DFT results

Calculations on TiVO4 [Pmc21] with r2SCAN+U yield a net magnetization of 0.17 μB per atom.
Calculations on KTlCl₂ [R-3m, no. 166] with r2SCAN+rVV10 yield a net magnetization of 0.00 μB per atom.
Calculations on CaMg₂P₂ [P-3m1, no. 164] with DFT-r2SCAN yield a net magnetization of 0.00 μB per atom.
Calculations on Na2FeCl2F4 [C2/m] with r2SCAN+U yield a net magnetization of 0.00 μB per atom.
Calculations on Li₇P₅ [I-42m, no. 121] with LAK yield a net magnetization of 0.00 μB per atom.
Calculations on CdB2O4 [C2] with DFT-HSE06 yield a net magnetization of 0.00 μB per atom.
Calculations on Rh₂TiSi [Pnma, no. 62] with DFT-PBE yield a net magnetization of 0.00 μB per atom.
Calculations on Hf₉Fe₂Ni₆ [P-31m, no. 162] with DFT-r2SCAN yield a net magnetization of 0.00 μB per atom.
Calculations on Nb₇Rh₆ [R-3m, no. 166] with DFT-r2SCAN yield a net magnetization of 0.00 μB per atom.
Calculations on LuAl3O6 [R3] with DFT-r2SCAN yield a net magnetization of 0.00 μB per atom.
Calculations on Sc2VMo2C5 [P63/mmc] with DFT-r2SCAN yield a net magnetization of 0.00 μB per atom.
Calculations on Pr₂CuGaO₆ [P2₁/c, no. 14] with DFT-r2SCAN (remark: 4f moments left out) yield a net magnetization of 0.00 μB per atom.
With r2SCAN+U, we obtain for CoMnFe4O8 [F-43m] a net magnetization of 0.86 μB per atom. In experiments on Co0.5Mn0.5Fe2O4 (Fd-3m), the saturation moment per atom is 0.53 μB (nanostructure, 4.2 K, VSM to 12 T).
Calculations on Na₂DyScSe₄ [R-3m, no. 166] with DFT (LDA) (remark: 4f moments left out) yield a net magnetization of 0.00 μB per atom.
Calculations on KAuTe [R3m] with DFT-r2SCAN yield a net magnetization of 0.00 μB per atom.
Calculations on Ni₂NbGe [Fm-3m, no. 225] with DFT-r2SCAN yield a net magnetization of 0.00 μB per atom.